Calculated properties

crystal  space group  case  theory  remark  result  expt.
K₂CdZnF₆  Fm3̄m  -  r2SCAN meta-GGA  -  average volume per atom 14.9 A^3/atom  -
WMoSn  I4/mmm  -1% (001) biaxial strain  HSE12s  -  DOS within ~0.2 eV of E_F 0.219 states/eV per atom; E_strained − E_unstrained 4.757 meV per atom; mean in-plane normal stress in the tension-positive convention -3.901 GPa  -
Ga3AsSb2  I-4m2  -  HISS  -  calculated band gap 0.94 eV  -
YScAl4  F-43m  -  DFT (PBEsol)  without LO-TO splitting  highest Γ-point phonon frequency 432 cm⁻¹  -
Rb₂HgSe  Fm3̄m  -  r²SCANh  -  calculated band gap 2.76 eV  -
Sc₂InGaN₄  R3m  -  DFT-LDA  doubtful: it includes the strain energy of another functional's geometry  formation energy from the elements -1.22 eV/atom  -
TaP  Pnma  -  HSE06 hybrid DFT  -  calculated band gap 0.00 eV  TaP (I41md): band gap = 0 eV (metallic, no gap)
YCuZnAl  R3m  at the lattice parameters of CaCuZnAl  MS2  -  DOS within ~0.2 eV of E_F 0.579 states/eV per atom; avg. Fermi velocity v_F 4.943 10⁵ m/s  -
Sr₂CaCu  P4mm  -  DFT (PBEsol)  -  average volume per atom 34.8 A^3/atom  -
CdSc3N  Pm-3m  -  HSE06 hybrid DFT  -  average volume per atom 17.7 A^3/atom  -
NiLi  Pm3̄m  -  HSE12s+SOC  without LO-TO splitting  highest Γ-point phonon frequency 411 cm⁻¹  -
YAu₂As₂  P3̄m1  -  HISS+SOC  -  average volume per atom 21.1 A^3/atom  -